DFT results

1. AgTiSnS4 (#74): GGA-PBEsol volume 21 Å^3/atom
2. SrIrPb (P4/nmm), at 4 GPa: CHGNet 0.3.0 (machine-learned potential) volume 25 Å^3/atom
3. Ge4Sb2S7 (#166): rev-vdW-DF2 volume 22 Å^3/atom
4. BaMn2N3 (#63): GGA-PBEsol volume 15 Å^3/atom
5. CuCo5 (Cmmm): MACE-MPA-0 (machine-learned potential) volume 11 Å^3/atom
6. C40 NbSi2, under biaxial strain of -1.5% in the (10-10) plane: GGA-PBEsol volume 14 Å^3/atom [experiment: unstrained NbSi2 (P6222): volume = 14.60 Å³/atom (diffraction)]
7. GeSe2 (#122), at 6 GPa: LDA volume 22 Å^3/atom
8. MnPt14Sn (#123): GGA-PBEsol volume 15 Å^3/atom
9. Pb3Se2Te (#157): N12 volume 38 Å^3/atom
10. Hf2Al2C3 (#12): r²SCAN volume 13 Å^3/atom
11. Ti2Fe2Ir2SnAl (#115): GGA-PBEsol volume 14 Å^3/atom
12. Fe7Re6 (#166): GGA-PBEsol volume 12 Å^3/atom
13. Li3InSc8Ni4 (#139): r²SCAN volume 19 Å^3/atom
14. Nb2MoNi (P4/mmm): MACE-MPA-0 (machine-learned potential) volume 16 Å^3/atom
15. Sr3Pd3Ga2Sn (#44): SevenNet-l3i5 (machine-learned potential) volume 24 Å^3/atom
16. naphthalene (C10H8), at 1 GPa: rVV10 volume 9 Å^3/atom [experiment: C10H8 (P21/c) at ambient pressure: volume = 9.51 Å³/atom (293 K, diffraction)]
17. Cu2HgGeSe2Te2 (#38), +3.6% uniaxial deformation along [100]: GGA-PBEsol volume 26 Å^3/atom
18. Zr3TiC2Pb2 (P3m1): SOGGA11 volume 18 Å^3/atom
19. Mg2Hg6S5Se3 (#156), under biaxial strain of +1.2% in the (11-20) plane: BEEF-vdW volume 28 Å^3/atom
20. PtCuPTe2 (#36), under biaxial strain of -1% in the (100) plane: GGA-PBEsol volume 21 Å^3/atom
21. Nb3GaC2 (#194): PET-OMAD-S (machine-learned potential) volume 13 Å^3/atom
22. Ti6PdSn (P-3): GGA-PBEsol volume 16 Å^3/atom
23. GaAl2S3 (#12): HSE06+D3 volume 23 Å^3/atom
24. CoGaGe (P4/nmm), -2.4% biaxial strain in the (001) plane: LDA (remark: doubtful) volume 13 Å^3/atom
25. CaMgSb (#139), -3% uniaxial deformation along [001]: PET-OMat-S (machine-learned potential) volume 26 Å^3/atom
26. Ti4PdCu (#123): r²SCAN volume 16 Å^3/atom
27. KScSSe (#160): GGA-PBEsol volume 24 Å^3/atom
28. Fe2NiB (#82), +3% uniaxial deformation along [100]: r²SCAN volume 10 Å^3/atom
29. ZrTi3Se12 (#8), -1% uniaxial deformation along [100]: HSE06+D3 volume 22 Å^3/atom
30. Fe2Ir3 (C2/m), spins parallel: r²SCAN (remark: doubtful) volume 14 Å^3/atom
31. YZn2Al (#194): GGA-PBEsol volume 18 Å^3/atom
32. SrO2 (#139): PET-OMAD-S (machine-learned potential) volume 14 Å^3/atom [experiment: volume = 13.76 Å³/atom (diffraction)]